Y2In2AlN5 (R-3m) (+2% biaxial strain in the (0001) plane) was studied in PET-OMAD-S (machine-learned potential), where its average volume per atom equals 13 Å³/atom. zinc-blende GaP (No. 216) (+2% axial strain in the [110] direction) was studied in GFN1-xTB (tight binding), where its lowest optical-branch frequency at the BZ center (negative for an imaginary mode) equals 287.9 cm⁻¹. Co2ZrSi2 (cobalt zirconium silicide) (No. 139) (-3% equibiaxial strain in (001)) was studied in DFT-PBEsol, where its ε⊥ (normal to the (001) plane) equals 2.272 %. Within r2SCAN+D3(BJ), Mo2W2S7Se (No. 6) (-2.4% equibiaxial strain in (001)) is found to have a cell length a of 5.384 angstrom, a b lattice parameter of 3.109 angstrom, a cell length c of 12.59 angstrom, a density of 6.804 g cm⁻³, an average nearest-neighbor distance of 2.395 angstrom and a smallest first-neighbour distance of sulfur of 2.381 angstrom. A two-dimensional structure of W2SeS3 was studied in HSE06@PBE, where its calculated Eg^dir equals 2.414 eV. Na6SbAsO8 (No. 195) was studied in SCAN, where its effective mass of electrons equals 0.45 m₀. When ZrO2 (P42/nmc) is measured, the highest zone-centre phonon is 648 cm⁻¹ (tetragonal, powder, Raman spectroscopy). Within DFT-PBEsol, t-ZrO2 (remark: without LO-TO splitting) is found to have a highest Γ-point phonon frequency of 642 cm⁻¹. Within DFT-PBEsol, Fe2PtPd intermetallic (No. 25) (in the Fe2PtNi lattice) is found to have a DOS within ~0.4 eV of EF of 0.846 states/eV per atom, a degree of spin polarisation around EF of -24.51 % and a highest spin magnetic moment among all atomic sites of 2.883 Bohr magnetons. Within rev-vdW-DF2, Ag2TiWS6 (silver titanium tungsten sulfide) (No. 146) (in the Ag2HfWS6 lattice) is found to have a directionally averaged hole effective mass (harmonic mean) of 0.962 m₀. AlIn2Ga3As6 (aluminum indium gallium arsenide) (No. 8) was studied in DFT-PBEsol (remark: doubtful: the gap is so narrow that the bands may be crossed or inverted), where its calculated Eg^dir equals 0.090 eV. HfGe2SiO8 (No. 143) was studied in HSE06@PBE, where its calculated Eg^dir equals 5.423 eV. 2H-AlCuO2 was studied in PBE0, where its calculated energy band gap equals 4.3 eV. SnSi5 (tin silicide) (No. 156) was studied in GFN1-xTB (tight binding) (remark: without LO-TO splitting), where its highest Γ-point phonon frequency equals 467 cm⁻¹. Nb4AsP3 (No. 5) was studied in DFT-PBE (remark: doubtful), where its DOS within ~0.2 eV of EF equals 0.123 states/eV per atom. Within DFT-PBEsol, Zr6NbN7 (zirconium niobium nitride) (No. 166) is found to have a DOS within ~0.4 eV of EF of 0.335 states/eV per atom. Within DFT-PBEsol, PdAuSn8 intermetallic (No. 21) (+1.5% equibiaxial strain in (001)) is found to have an average volume per atom of 25 Å³/atom. Within GW (G0W0 from PBE), CdMgTe2 (P3m1) is found to have a calculated Eg^dir of 2.061 eV. InS (P-6m2) was studied in PBE+D3(BJ), where its isotropic shear modulus μ (Hill approximation) equals 16.55 GPa, its Young's modulus (Voigt–Reuss–Hill average) equals 41.84 GPa, its C11 equals 74.16 GPa, its C12 equals 26.42 GPa and its C13 equals 13.60 GPa. Within DFT (LDA), MoSiC2 (No. 115) is found to have an average volume per atom of 11 Å³/atom. Li2SbNbO6 (No. 148) (+2% axial strain in the [11-20] direction) was studied in DFT-PBEsol (remark: doubtful), where its effective mass of electrons equals 0.71 m₀. rock-salt SnAs (No. 225) (2 GPa) was studied in MACE-MPA-0 (machine-learned potential), where its average volume per atom equals 23 Å³/atom. LaGa2 intermetallic (No. 191) was studied in DFT-PBEsol, where its DOS within ~0.2 eV of EF equals 0.553 states/eV per atom, its Fermi-surface average of vF equals 4.567 10⁵ m/s, its isotropic shear modulus μ (Hill approximation) equals 56.57 GPa, its Young's modulus (Voigt–Reuss–Hill average) equals 135.2 GPa, its C11 equals 165.5 GPa and its C12 equals 41.51 GPa. BiTe (bismuth telluride) (No. 166) (+0.75% equibiaxial strain in (0001)) was studied in GFN1-xTB (tight binding) (remark: doubtful: it relaxed to a cell whose proportions differ from the given one's by over 8%), where its ΔE vs. the undeformed cell equals 0.964 meV/atom and its mean in-plane normal stress in the tension-positive convention equals 0.403 GPa. Within DFT-PBEsol, InGaTe2 (indium gallium telluride) (No. 123) (remark: without LO-TO splitting) is found to have a highest Γ-point phonon frequency of 137 cm⁻¹. LaCuPb intermetallic (No. 194) was studied in rSCAN, where its calculated energy band gap equals 0.0 eV. Within DFT (LDA), Mg14AlSb (P-6m2) is found to have a DOS within ~0.4 eV of EF of 0.412 states/eV per atom. ScLuTa2O8 (P2) was studied in DFT-PBEsol, where its effective mass of electrons equals 1.71 m₀. ZrTa3Nb4N8 (zirconium tantalum niobium nitride) (No. 156) (-0.75% equibiaxial strain in (0001)) was studied in PET-OMAD-S (machine-learned potential), where its ΔE vs. the undeformed cell equals 2.114 meV/atom and its mean in-plane normal stress in the tension-positive convention equals -4.333 GPa. GeSi2N4 (No. 6) (-0.8% axial strain in the [001] direction) was studied in SevenNet-0+D3(BJ) (machine-learned potential), where its average volume per atom equals 11 Å³/atom. Within DFT-PBE, Sc2BGe2 (No. 139) is found to have a ρλ figure of merit for c-axis transport of 10.61 10⁻¹⁶ Ω m². SnSi3 (tin silicide) (No. 160) (-3% axial strain in the [0001] direction) was studied in DFT-PBEsol (remark: doubtful: the gap is so narrow that the bands may be crossed or inverted), where its calculated energy band gap equals 0.1 eV. Within DFT (LDA), trirutile Ta2NiO6 (spin-unpolarized) (remark: doubtful) is found to have a calculated energy band gap of 0.0 eV.